DFT results

crystal  space group  case  method  remark  result  experiment
Hf1 N2 Sr1  P4/nmm  -  GGA-PBEsol  -  lowest optical-branch frequency at the BZ center (negative for an imaginary mode) 75.64 cm^-1; direction-averaged lattice contribution to the thermal conductivity at 300 K 6.146 W m⁻¹ K⁻¹; lattice thermal conductivity κ_⊥ (normal to c) at 300 K 6.449 W m⁻¹ K⁻¹; lattice thermal conductivity κ_L along c at 300 K 5.541 W m⁻¹ K⁻¹; average lattice thermal conductivity of the isotopically pure crystal at 300 K 6.162 W m⁻¹ K⁻¹  -
ordered CsSr0.5Ca0.5Br3  Fm-3m  -  HSE06  -  volume 40 Å³ per atom  -
marcasite FeTe2  -  at p = 1.5 GPa  r²SCAN  -  lattice constant a 5.216 angstrom; b 6.212 angstrom; c lattice constant 3.857 angstrom; mass density 8.264 g/cm3; ⟨d_NN⟩ 2.538 angstrom; minimum first-shell distance around Te 2.538 angstrom  FeTe2 (frohbergite, Pnnm) at ambient pressure: density = 8.092 g/cm³ (298 K, X-ray cell volume); FeTe2 (ε, oP6, Pnnm): a = 5.26 Å (on the paper's own axes)
Au1 Y1  Cmcm  -  LDA  -  density of states N(E) averaged over approximately E_F ± 0.2 eV 0.674 states/eV per atom; average electron speed at the Fermi level 3.801 10⁵ m/s  -
Cu3 Si2  R-3m  -  AM05  -  formation enthalpy 0.0 eV atom⁻¹  -
Br6 Cs2 Hg1 Sn1  R-3  -  MACE-MPA-0+D3(BJ) (machine-learned potential)  -  elastic constant C44 8.59 GPa; ν_H 0.379; longitudinal acoustic velocity (polycrystalline average) 2.648 km s⁻¹; polycrystalline transverse sound velocity 1.168 km s⁻¹; θ_D from elastic constants 117.7 K  -
Zn2Sn3O8  C2/m  -  AM05  -  calculated bandgap energy 1.5 eV  -
Ta3W2Ti  Cmm2  -  HISS  -  volume 17 Å³ per atom  -
ZrTiSe4  C2/m  -  LDA  -  calculated bandgap energy 0.0 eV  -
Ni2AuGa  P4/mmm  -2.4% biaxial strain in the (001) plane  r2SCAN-L  -  density of states N(E) averaged over approximately E_F ± 0.2 eV 0.439 states/eV per atom; average electron speed at the Fermi level 2.070 10⁵ m/s; strain-induced change in total energy 8.961 meV per atom; mean biaxial stress (tension positive) -4.821 GPa  -
4H-SiC  -  at p = 5 GPa  HSE12s  -  calculated bandgap energy 3.2 eV  SiC (4H, P63mc) at ambient pressure: band gap = 3.2 eV (298 K)
S1 Si3 Te2 Y6  C2/m  -  r²SCAN  -  density of states N(E) averaged over approximately E_F ± 0.4 eV 0.257 states/eV per atom; highest zone-center phonon frequency of the computed cell 271.3 cm^-1; ΔH_mix relative to Y2SiTe (P4/mmm) and Y2SiS (P4/mmm) 5.190 meV per atom  -
Ga2 Zn1 Zr1  P4/mmm  -  GGA-PBEsol  without LO-TO splitting  highest optical phonon frequency at Γ 243 cm^-1  -
Br6 Cd1 In1 V1  P312  -  GGA-PBEsol  -  density of states N(E) averaged over approximately E_F ± 0.2 eV 0.647 states/eV per atom; near-E_F spin polarization 99.86 %; modulus of rigidity (Hill average) 7.14 GPa; Hill-averaged Young's modulus 18.89 GPa; elastic constant C11 39.51 GPa; elastic constant C12 22.13 GPa  -
Hg1 K2 S2 Se2 Si1  C2  -  LDA  -  volume 24 Å³ per atom  -
Ca1 F2  Pnnm  -  PET-OMAD-S (machine-learned potential)  -  volume 16 Å³ per atom  Ca1 F2 (Fm-3m): volume = 13.59 Å³/atom (298 K, diffraction)
Ag1 Cd1 Cu1 Ge1 S4  I-4  -  LDA  without LO-TO splitting  highest optical phonon frequency at Γ 369 cm^-1  -
Ga1 Mg1 Zn1  I4mm  -  HSE06  doubtful: the k-mesh, or the interpolation on it, may be too coarse  density of states N(E) averaged over approximately E_F ± 0.2 eV 0.321 states/eV per atom; average electron speed at the Fermi level 12.97 10⁵ m/s  -
Al1 B4 Mo1  P6/mmm  uniaxial strain ε = -2.4% along [1-100]  r²SCAN  -  lowest optical-branch frequency at the BZ center (negative for an imaginary mode) 135.0 cm^-1  -
ScPd2AgGa2  P-3m1  -  HSE06  -  density of states N(E) averaged over approximately E_F ± 0.2 eV 0.335 states/eV per atom  -
MgRh3B  Pm-3m  -  PBEsol+DMFT  -  largest screened d-shell local moment in the paramagnetic phase 0.114 Bohr magnetons; largest instantaneous d-shell moment m_inst 1.194 Bohr magnetons; quasi-particle mass in units of the bare band mass 1.208  -
HfSnO4  I-4m2  -  GGA-PBEsol  -  static ε_r 11  -
Al1 Mn1 Sn1  I4mm  -  HSE06  without LO-TO splitting  highest optical phonon frequency at Γ 387 cm^-1  -
Hf3Sn  Pm-3m  -  GGA-PBEsol  doubtful  density of states N(E) averaged over approximately E_F ± 0.2 eV 0.942 states/eV per atom  -
B1 ZnO  -  -  LDA  -  volume 9 Å³ per atom  ZnO (P63mc): volume = 11.90 Å³/atom (298 K, diffraction)
La1 S4 Sc3  Pm-3m  (001) plane strained biaxially by +1.5%  r²SCAN  -  volume 21 Å³ per atom  -
Al3Ni2  Immm  -  r²SCAN  -  density of states N(E) averaged over approximately E_F ± 0.2 eV 0.416 states/eV per atom  -
In1 Ti3 Zn2  P4/mmm  -  r²SCAN  -  formation enthalpy -0.2 eV atom⁻¹  -
ordered Cs0.4Li0.6At  C2/m  -  HISS+SOC  -  calculated bandgap energy 3.1 eV  -
Ca1 Pt3 Sr1 Zn1  R3m  uniaxial strain ε = +0.75% along [1-100]  HSE06  -  calculated bandgap energy 0.0 eV  -
ReSeTe  P3m1  -  rVV10  -  mass density 9.357 g/cm3; ⟨d_NN⟩ 2.633 angstrom; lattice constant a 3.364 angstrom; c lattice constant 7.111 angstrom; mean distance d_avg of the 6 nearest atoms from the Re site 2.681 angstrom  -
Al3 Cu1 Ni1 Pt1  P3m1  -  SOGGA11  -  density of states N(E) averaged over approximately E_F ± 0.2 eV 0.272 states/eV per atom; direction-averaged Drude plasma frequency 5.949 eV; basal-plane Drude plasma energy ħω_p 6.377 eV; ħω_p,c 4.985 eV; orientation-averaged ρλ product 11.65 10⁻¹⁶ Ω m²; basal-plane resistivity scaling figure of merit (ρ_0λ) 10.38 10⁻¹⁶ Ω m²  -